1. orthorhombic Ta2TiCr3P3 (Amm2, No. 38): PBEsol computed bandgap energy 0.00 eV
2. trigonal TiMo2RuN4 (11-20) surface (P-3m1, No. 164), film thickness 7.1 Å: HSE06 computed bandgap energy 0.00 eV
3. TaPt8 (I4/mmm), (001) surface, 3.9 Å film: HSE06 computed bandgap energy 0.00 eV
4. Mg6S5Te (C222): PBEsol0 computed bandgap energy 4.02 eV
5. ZrSi2C3 (Cm): HSEsol computed bandgap energy 1.05 eV
6. cubic cesium hexachloroselenate (Cs2SeCl6) (Fm-3m, No. 225), (110) surface plane, film thickness 7.3 Å: HSE06 computed bandgap energy 3.81 eV
7. tetragonal Sc2Mn2CSi2 (100) surface (I4/mmm, No. 139), film thickness 3.8 Å: r2SCAN+rVV10 computed bandgap energy 0.00 eV
8. rhombohedral Cd2Zn3STe4 (R3m, No. 160): HSE06 computed bandgap energy 1.05 eV
9. tetragonal HfTiTaPd (P4mm, No. 99): r2SCAN computed bandgap energy 0.00 eV
10. monoclinic LaY2ScO6 (Cm, No. 8): r2SCAN computed bandgap energy 4.03 eV
11. monoclinic CrRh2Te4 (001) surface (C2/m, No. 12), film thickness 17.8 Å: HISS computed bandgap energy 0.00 eV
12. tetragonal Sr2IrNiO6 (100) surface (I4/m, No. 87), film thickness 5.5 Å: PBEsol computed bandgap energy 0.00 eV
13. tetragonal V4MoPt5 (P4/mmm, No. 123): vdW-DF-C09 computed bandgap energy 0.00 eV
14. trigonal cobalt diselenide (CoSe2) (P-3m1, No. 164): PBEsol+DMFT computed bandgap energy 0.00 eV; vs observed: CoSe2 (Pa-3): band gap = 0 eV (a metal, no gap)
15. monoclinic Ba4CaMg3Ge4 (Pm, No. 6): LDA (remark: doubtful: the gap is so narrow that the bands may be crossed or inverted) computed bandgap energy 0.10 eV
16. LaYbSeS2 (Cmc21): HSE06 (remark: 4f levels left out) computed bandgap energy 1.45 eV